Simulation summary

Task: estimate the DFT (PBEsol) result for Hf5CN4 (#166) ((0001) plane strained biaxially by -2.4%).
Answer: density of states within about 0.2 eV of the Fermi energy 0.275 states/eV per atom, E_strained − E_unstrained 22.11 meV/atom and direction-averaged in-plane stress σip (positive for tension) -12.75 GPa

Task: estimate the MACE-MPA-0+D3(BJ) (machine-learned potential) result for Ga2NAs (P3m1) (-2.4% biaxial strain in the (0001) plane).
Answer: volume per atom 16.2 Å³ per atom

Task: estimate the DFT (LDA) result for Pd3Mg (#139) (cell parameters taken from Pd3Tl).
Answer: calculated bandgap 0.00 eV

Q: What does MACE-MPA-0 (machine-learned potential) give for ZrTaNb2N4 (#166)?
A: The bulk modulus B0 is 316 GPa.

Q: What does WC give for La2CoNbS6 (P4/mmm) (remark: doubtful)?
A: The maximum spin magnetic moment on a single atom is 0.247 μ_B.

Task: estimate the SCAN result for W2N (#141).
Answer: density of states within about 0.2 eV of the Fermi energy 0.549 states/eV per atom

Q: What does MACE-MPA-0 (machine-learned potential) give for SnSi4C (#156) ((0001) in-plane biaxial strain of +1.6%, no out-of-plane cell relaxation) (remark: doubtful: it relaxed to a cell whose proportions differ from the given one's by over 8%)?
A: The E_strained − E_unstrained is 3.211 meV/atom and the direction-averaged in-plane stress σip (positive for tension) is 1.704 GPa.

Q: What does DFT (PBEsol) give for TiSO5 (Pnma) (+1.6% biaxial strain in the (001) plane, other dimensions held)?
A: The calculated bandgap is 2.13 eV.

Task: estimate the DFT (PBEsol) result for Ga3Al2InSb6 (#8) (uniaxially strained by +1.6% along [100]).
Answer: density of states within about 0.4 eV of the Fermi energy 0.410 states/eV per atom

Task: estimate the hybrid DFT (HSE06) result for Ba2TiO4 (#139) (cell parameters taken from Ba2HfO4).
Answer: calculated minimum vertical band gap 3.320 eV

Q: What does DFT (PBEsol) give for ordered Hf0.25Zr0.75Se2 (#65)?
A: The formation energy is -1.03 eV/atom.

Q: What does MACE-MPA-0 (machine-learned potential) give for SnGe2Se3 (#164) ((0001) plane strained biaxially by +1%)?
A: The volume per atom is 24.4 Å³ per atom.

Task: estimate the DFT (PBE) result for CuCo3 (#187) (shear strain of +1.12% between the [1-100] and [0001] directions) (remark: doubtful).
Answer: τ 0.760 GPa

Q: What does DFT (PBE) give for BAl2NP2 (#156)?
A: The volume per atom is 14.4 Å³ per atom.

Task: estimate the LAK result for Ti6CN5 (#12).
Answer: calculated bandgap 0.00 eV

Task: estimate the SevenNet-0 (machine-learned potential) result for Cu2NiSn (Amm2) (-2% biaxial strain in the (001) plane).
Answer: volume per atom 13.7 Å³ per atom
Experimentally, unstrained Cu2NiSn (Fm-3m) has a volume of 13.26 Å³/atom (diffraction).

Task: estimate the PBE+D3 result for Zn3PBi (#25).
Answer: density of states within about 0.2 eV of the Fermi energy 0.240 states/eV per atom

Q: What does DFT (PBE) give for MoMn5Ir2 (#38)?
A: The density of states within about 0.2 eV of the Fermi energy is 1.151 states/eV per atom.

Q: What does revTPSS give for PbSnSTe (#123)?
A: The volume per atom is 29.6 Å³ per atom.

Q: What does DFT (LDA) give for Y4InN5 (#71) (cell parameters taken from Sc4InN5) (remark: doubtful: the gap is so narrow that the bands may be inverted)?
A: The hole effective mass mh* harmonically averaged over directions is 0.467 mₑ.

Task: estimate the DFT (PBE) result for layered LiCoO2 ((0001) in-plane biaxial strain of +3%, no out-of-plane cell relaxation).
Answer: mean nearest-neighbour (NN) spacing 2.012 Å, minimum first-shell coordination distance d_min of O 1.962 Å and longest O bond length in the first coordination shell 2.162 Å

Task: estimate the PET-OMAD-S (machine-learned potential) result for KCuH3 (#140) ((001) plane strained biaxially by -1.5%).
Answer: volume per atom 10.9 Å³ per atom

Task: estimate the DFT (PBEsol) result for ordered TiTa0.5Nb0.5Si4 (#8).
Answer: volume per atom 14.3 Å³ per atom

Q: What does PET-MAD-S 1.6 (machine-learned potential) give for TiTaAl4 (#38)?
A: The volume per atom is 15.7 Å³ per atom.